| crystal | symmetry | system | method | remark | result | lab value |
|---|---|---|---|---|---|---|
| wurtzite GaP | P63mc | +2% biaxial strain in the (10-10) plane, other dimensions held | GGA-PBEsol | - | lowest zone-centre optic mode frequency (negative when imaginary) 78.00 cm⁻¹ | - |
| CdP2 (cadmium diphosphide) | I4122, #98 | in the CdAs2 lattice | GGA-PBEsol | - | calculated bandgap 0.24 eV | unstrained CdP2 (P43212): band gap 2.06 eV (single crystal, 300 K) |
| BiSc2InN4 | P4/mmm, #123 | - | GGA-PBE | - | cell volume per atom 13.5 A^3/atom | - |
| Zr2WVSe8 | - | sheet | HSE06 hybrid DFT | doubtful: this k-mesh is coarse for a metal | E_vac − E_F 5.51 eV | - |
| Cu2GaAl2 | P3m1, #156 | external pressure of 8 GPa | PBE+D4 | - | cell volume per atom 13.6 A^3/atom | - |
| ordered CdSe0.5Te0.5 | C2, #5 | - | GGA-PBEsol | - | cell volume per atom 31.1 A^3/atom | - |
| CdTe | P6422 | - | GGA-PBEsol | - | VRH shear modulus G 17.34 GPa; Young's modulus E in the Hill approximation 46.36 GPa; ν_H 0.337; speed of sound (longitudinal, polycrystalline) 3.276 km s⁻¹; aggregate shear-wave velocity V_S 1.626 km s⁻¹; Debye characteristic temperature from elastic data 174.1 K | CdTe (F-43m): shear modulus 14.2 GPa, Young's modulus 36.5 GPa (polycrystal, 298 K, hot-pressed Irtran); CdTe (cubic, F-43m): Debye temperature 162 K (300 K); CdTe (zincblende, F-43m): Poisson's ratio 0.41, longitudinal speed of sound 3.35 km/s, transverse speed of sound 1.7 km/s (300 K) |
| TaTi3Si4 | Pmmm, #47 | - | DFT-LDA | doubtful: it includes the strain energy of another functional's geometry | formation energy -0.55 eV per atom | - |
| Ag5FCl4 | I4/mmm, #139 | biaxially strained by +1% in the (100) plane | PET-OMAD-S (machine-learned potential) | - | energy relative to the unstrained structure 0.599 meV atom⁻¹; mean in-plane stress (negative in compression) 0.480 GPa | - |
| CaNi12B6 | R-3m, #166 | - | GGA-PBE | - | magnetization M 0.00 Bohr magnetons per atom | - |
| CaAl2Pb2 | P-3m1, #164 | - | GGA-PBEsol | - | density of states N(E) averaged over approximately E_F ± 0.2 eV 0.199 states/eV per atom; direction-averaged Drude plasma frequency 2.834 eV; basal-plane Drude plasma energy ħω_p 3.158 eV; product of resistivity and electron mean free path, averaged over directions 42.04 10⁻¹⁶ Ω m²; in-plane ρλ product 34.74 10⁻¹⁶ Ω m²; c-axis resistivity scaling figure of merit (ρ_0λ) 72.45 10⁻¹⁶ Ω m² | - |
| Ru2NiCu | Cm | on the lattice of Co2NiCu | DFT-LDA | - | density of states N(E) averaged over approximately E_F ± 0.2 eV 0.883 states/eV per atom; average electron speed at the Fermi level 3.124 10⁵ m/s | - |
| ZrTi2O6 | C2, #5 | biaxially strained by -1.5% in the (100) plane | CHGNet 0.3.0 (machine-learned potential) | - | cell volume per atom 21.4 A^3/atom | - |
| V2N3 | P-3m1, #164 | - | r2SCAN meta-GGA | - | density of states N(E) averaged over approximately E_F ± 0.2 eV 0.463 states/eV per atom | - |
| TaVO4 | Cmmm, #65 | - | revPBE | - | cell volume per atom 11.4 A^3/atom | - |
| ordered Sc0.5Al0.5N | P-3m1, #164 | - | GGA-PBEsol | - | formation energy -1.66 eV per atom | - |
| ordered Ge0.375Si0.625 | Amm2, #38 | +2% biaxial strain parallel to (100), zero out-of-plane strain | HSE06@PBE | - | calculated bandgap 0.85 eV | - |
| MnFe7B4 | Cmm2, #35 | - | MACE-MPA-0 (machine-learned potential) | - | lowest zone-centre optic mode frequency (negative when imaginary) 58.80 cm⁻¹ | - |
| Rb2AgSbO4 | P21/m, #11 | in the Rb2AgAsO4 lattice | GGA-PBEsol | - | calculated bandgap 0.70 eV | - |
| Mg2LaNi9 | R-3m, #166 | - | GGA-PBE | - | largest local magnetic moment (spin contribution) 0.300 Bohr magnetons | - |
| ScAgBr4 | P2/m, #10 | ε_[001] = -2.4%, uniaxial | PBE+D3(BJ) | - | maximum distance from Sc to its first-shell neighbors 2.697 Å; average transverse strain 0.554 % | - |
| HfZrO4 | Pc | - | PBE0@PBE | - | calculated direct gap E_g,dir 6.523 eV | - |
| 14H-carborundum | - | biaxially strained by -1.2% in the (0001) plane | GGA-PBEsol | - | calculated direct gap E_g,dir 2.783 eV | unstrained SiC (3C, F-43m): smallest direct gap 6.0 eV (298 K) |
| ordered Mg0.25Cd0.25Zn0.5O | Pm, #6 | ε_[010] = +3.6%, uniaxial | GGA-PBE | - | calculated direct gap E_g,dir 0.751 eV | - |
| rock-salt SrS | Fm-3m | +1% uniaxial strain along [001] | GW (G0W0@PBEsol) | - | calculated direct gap E_g,dir 4.473 eV | unstrained SrS (NaCl structure, Fm-3m): smallest direct gap 4.83 eV (2 K, at X) |
| Cs2AgInBr3Cl3 | Cmcm, #63 | - | r2SCAN meta-GGA | - | hole effective mass (harmonic mean over directions) 0.670 m0; energy per atom referenced to the Fmm2 atomic arrangement 17.99 meV atom⁻¹ | - |
| GeSb2Se4 | - | nanosheet, ε_yy = +2%, other strain components zero, y in-plane and ⊥ shortest lattice vector | RPBE | doubtful | E_vac − E_F 4.77 eV | - |
| Sc2Sn2O7 | Fd-3m | - | GGA-PBEsol | - | cell volume per atom 11.6 A^3/atom | - |
| ScZnAlO4 | R3m, #160 | -3% biaxial strain parallel to (0001), zero out-of-plane strain | GGA-PBEsol | - | energy relative to the unstrained structure 27.65 meV atom⁻¹; mean in-plane stress (negative in compression) -14.73 GPa | - |
| L10 NiFe | - | biaxially strained by +1.5% in the (001) plane | AM05 | - | density of states N(E) averaged over approximately E_F ± 0.2 eV 0.663 states/eV per atom; average electron speed at the Fermi level 4.434 10⁵ m/s; spin polarization near E_F -49.23 %; largest local magnetic moment (spin contribution) 2.607 Bohr magnetons | unstrained Fe0.5Ni0.5 (alloy, Fm-3m): ordered moment 2.6 μB (for Fe, neutron diffraction and magnetometry) |
| ZrIr4Ga | F-43m | - | PET-OMat-S (machine-learned potential) | - | formation energy -0.29 eV per atom | - |
| ordered MgCl1.5Br0.5 | P-6m2, #187 | - | PBEsol+D3(BJ) | doubtful | hole effective mass (harmonic mean over directions) 2.900 m0 | - |